Simulation summary

At the r2SCAN+rVV10 level, MoSe₈TaW₂ [#187] shows a cell parameter a of 3.341 Å and a unit-cell parameter c of 26.12 Å.
At the PBEsol level, Li2ZnGeS4 [C2] shows a cell parameter a of 7.860 Å, a b lattice parameter of 10.18 Å, a unit-cell parameter c of 5.558 Å, a volumetric mass density of 2.958 g/cm³, an average nearest-neighbor distance ⟨dNN⟩ of 2.285 Å and an average distance d_avg from Ge to the 4 nearest atoms of 2.226 Å. Measurements on Li2ZnGeS4 (α, orthorhombic) find a density of 2.922 g/cm³ (X-ray density).
At the PBEsol level, Co substituting for Si (site 2 of 2) in Pd2Si [P31m] (1 in 9) shows a cell parameter a of 6.544 Å, a unit-cell parameter c of 3.367 Å, an average bond length at the dopant site (9 nearest neighbors) of 2.596 Å and a relative variation of the volume per atom of 0.025 %.
At the r2SCAN level, rammelsbergite (nickel diarsenide) shows a cell parameter a of 4.754 Å, a b lattice parameter of 5.770 Å, a unit-cell parameter c of 3.553 Å, a volumetric mass density of 7.106 g/cm³, an average nearest-neighbor distance ⟨dNN⟩ of 2.346 Å and a shortest nearest-neighbor distance of 2.346 Å. Experimentally, it has a = 4.79 Å (oP6, on the paper's own axes) and a density of 7.088 g/cm³ (rammelsbergite, 299 K, X-ray cell volume).
At the r2SCAN level, Li substituting for Mn (next to 4 Co and 4 Mn) in Mn2CoAl [F-43m] (1 in 16) shows a cell parameter a of 5.877 Å, an average bond length at the dopant site (8 nearest neighbors) of 2.471 Å and a relative variation of the volume per atom of -1.590 %.
According to r2SCAN, BaHOCl [Pnma] has a cell parameter a of 7.386 Å, a b lattice parameter of 4.747 Å and a unit-cell parameter c of 8.241 Å. When BaHOCl (Pnma) is measured, a = 7.381, b = 4.476 Å (295 K, neutron powder diffraction, on the paper's own axes).
According to r2SCAN, Pb2CdSnS4 [Pmm2] has a cell parameter a of 4.067 Å, a b lattice parameter of 5.865 Å and a unit-cell parameter c of 8.220 Å.
At the PBEsol level, a La substitutional on U (La_U) in AlAu₂U [#62] (1 in 8) (remark: not the ground state) shows a cell parameter a of 8.485 Å, a b lattice parameter of 6.801 Å, a unit-cell parameter c of 5.473 Å, an average bond length at the dopant site (13 nearest neighbors) of 3.238 Å and a relative variation of the volume per atom of 1.025 %.
At the r2SCAN level, Lu substituting for Ta in wolframite-type ScTaO4 [P2/c] (25% Lu) shows a cell parameter a of 4.812 Å, a b lattice parameter of 5.769 Å, a unit-cell parameter c of 5.218 Å, an average bond length at the dopant site (6 nearest neighbors) of 2.175 Å and a relative variation of the volume per atom of 3.679 %.
According to r2SCAN, Zr substituting for Nb (7-fold site) in Nb2B3 [Cmcm] (25% Zr) has a cell parameter a of 3.357 Å, a b lattice parameter of 19.82 Å, a unit-cell parameter c of 3.144 Å, an average bond length at the dopant site (7 nearest neighbors) of 2.496 Å and a relative variation of the volume per atom of 3.666 %.
At the r2SCAN+D3(BJ) level, a Cr substitutional on Bi (Cr_Bi) (6-fold site) in laitakarite (Bi₄Se₃) (1 in 16) shows a cell parameter a of 4.206 Å, a unit-cell parameter c of 41.03 Å, an average bond length at the dopant site (6 nearest neighbors) of 2.677 Å and a relative variation of the volume per atom of -2.185 %.
According to r2SCAN, an Au substitutional on Mg (Au_Mg) in LaMgSn₂ [#121] (1 in 8) has a cell parameter a of 8.341 Å, a unit-cell parameter c of 12.56 Å, an average bond length at the dopant site (5 nearest neighbors) of 3.034 Å and a relative variation of the volume per atom of -0.533 %.
At the HSE06 level, Ge substituting for Si in ilmenite-type ZnSiO3 [R-3] (25% Ge) shows a cell parameter a of 4.801 Å, a unit-cell parameter c of 13.83 Å, an average bond length at the dopant site (6 nearest neighbors) of 1.875 Å and a relative variation of the volume per atom of 2.567 %.
According to r2SCAN, Ti2MoRh [Fm-3m] has a cell parameter a of 6.219 Å, a volumetric mass density of 8.133 g/cm³, an average nearest-neighbor distance ⟨dNN⟩ of 2.693 Å and an average distance d_avg from Rh to the 8 nearest atoms of 2.693 Å.
At the r2SCAN level, CdHg₄S₂Se₃ [#44] shows a cell parameter a of 4.303 Å, a b lattice parameter of 4.304 Å, a unit-cell parameter c of 30.21 Å, a volumetric mass density of 7.218 g/cm³, an average nearest-neighbor distance ⟨dNN⟩ of 2.618 Å and a shortest nearest-neighbor distance of 2.579 Å.
At the r2SCAN level, a Pd substitutional on Zn (Pd_Zn) in wurtzite zinc sulfide (1 in 18) shows a cell parameter a of 3.796 Å, a unit-cell parameter c of 6.302 Å, an average bond length at the dopant site (4 nearest neighbors) of 2.406 Å and a relative variation of the volume per atom of 0.398 %.